Calculated properties

crystal & space group & case & method & remark & result & measured \\
\hline
α-Al2O3 & R-3c & - & PBE & - & calculated bandgap 5.81 eV & band gap 8.8 eV \\
ferroelectric LiNbO3 & - & under biaxial strain of -2.4% in the (11-20) plane & HSE06@PBE & - & calculated min. direct gap 5.450 eV & unstrained LiNbO3 (R3c): smallest direct gap 3.8 eV (single crystal, optical absorption) \\
S6 Se2 Sn3 Ti1 & Cm & under biaxial strain of +2.4% in the (001) plane & PBEsol & - & unit-cell edge length a 12.66 Å; cell length b 7.690 Å; c-axis lattice parameter 7.175 Å; ρ 4.356 g cm⁻³; average nearest-neighbour interatomic distance 2.510 Å; smallest first-neighbour distance of sulfur 2.334 Å & - \\
cubic K2SiF6 & - & under biaxial strain of +2% in the (001) plane & r2SCAN & without LO-TO splitting & top zone-centre optical mode 743 1/cm & unstrained K2SiF6 (Fm-3m): highest zone-centre phonon 740 cm⁻¹ (powder, infrared absorption in Nujol mull) \\
Mg-Ag-In compound Mg2Ag3In3 & P-6m2 & - & PET-OMat-S (machine-learned potential) & - & C44 20.29 GPa & - \\
strontium hafnium iron oxide Sr2HfFeO6 & Fm-3m & - & SevenNet-l3i5 (machine-learned potential) & - & lowest zone-centre optic mode frequency (negative when imaginary) -106.3 1/cm & - \\
alpha-KHF2 & I4/mcm & +1.5% uniaxial strain along [110], other dimensions held & PBEsol & - & lowest zone-centre optic mode frequency (negative when imaginary) 101.8 1/cm; average electronic part of the relative permittivity 1.928; polarization-averaged long-wavelength refractive index 1.389 & unstrained KHF2 (I4/mcm): refractive index 1.342 (single crystal, at 589 nm, along c) \\
ordered Sr0.5Ba0.5ZrO3 & P4/mmm & - & WC & - & calculated bandgap 3.21 eV & - \\
Al1 As1 Ga2 P2 & P3m1 & - & GFN1-xTB (tight binding) & - & arithmetic mean of the Voigt and Reuss shear moduli 35.61 GPa; isotropic Young's modulus in the Voigt–Reuss–Hill (VRH) scheme 90.39 GPa; C11 120.5 GPa; C12 42.61 GPa; C13 34.50 GPa; C33 123.4 GPa & - \\
ordered Al0.5In0.5N & P-4m2 & keeping the ScInN2 lattice & PBE & - & average nearest-neighbour interatomic distance 2.101 Å; mean bond length between the Al site and its 4 nearest neighbours 2.044 Å & - \\
zinc-blende GaN & F-43m & under uniaxial strain of +2.25% in the [111] direction, other dimensions fixed & GW (G0W0@LDA) & - & calculated min. direct gap 2.511 eV & unstrained GaN (zincblende, F-43m): band gap 3.24 eV (300 K, direct) \\
Mn-Fe compound MnFe3 & P2/m & - & MEAM (force field) & - & arithmetic mean of the Voigt and Reuss shear moduli 80.10 GPa; isotropic Young's modulus in the Voigt–Reuss–Hill (VRH) scheme 205.9 GPa; ν_VRH 0.285; isotropic aggregate VP 5.853 km s⁻¹; vt (polycrystal) 3.207 km s⁻¹; θD^el 466.8 K & - \\
Fe1 O3 Sb1 & R3c & [11-20], [0001] shear strain component = +0.75% & PET-OMat-S (machine-learned potential) & - & strain energy Es 0.048 meV per atom; σ_shear 0.120 GPa & - \\
alpha-Ta2C & - & under biaxial strain of +1% in the (0001) plane & LAK & - & calculated bandgap 0.00 eV & unstrained Ta2C (P-3m1): band gap 0 eV (a metal, no gap) \\
O & P3221 & - & r2SCAN+D3(BJ) & doubtful & unit-cell edge length a 6.268 Å & - \\
ordered InP0.2As0.8 & I-4 & under biaxial strain of -1% in the (001) plane & r2SCAN0 & - & calculated bandgap 1.45 eV & - \\
Al-Pt-Ni compound Al9PtNi2 & P4/mmm & - & PET-OMat-S (machine-learned potential) & - & C44 21.75 GPa; ν_VRH 0.374; isotropic aggregate VP 5.498 km s⁻¹; vt (polycrystal) 2.469 km s⁻¹; θD^el 341.2 K & - \\
MnWO4 & P2/c & +4.5% biaxial strain in the (100) plane & r2SCAN+rVV10 & - & total magnetic moment per atom 0.83 Bohr magnetons per atom & - \\
cesium mercury sulfide Cs2HgS2 & Pbam & under biaxial strain of +2.4% in the (010) plane & LDA & - & calculated min. direct gap 2.300 eV & - \\
Ti-Mn-Os compound Ti2MnOs & Fm-3m & at 4.5 GPa & PBE & - & total magnetic moment per atom 0.11 Bohr magnetons per atom & - \\
Sr2LaFeO6 & R-3 & - & PBE & - & heat of formation -2.39 eV per atom & - \\
spinel CdIn2O4 & Fd-3m & - & PBEsol & - & calculated bandgap 0.82 eV & - \\
B2 HfIr & Pm-3m & - & BLYP & - & atomic volume 18.4 A^3/atom & - \\
sodium arsenide NaAs & F-43m & - & PET-OMat-S (machine-learned potential) & doubtful: the cell is unstable against strain in DFT & compression modulus 10 GPa & - \\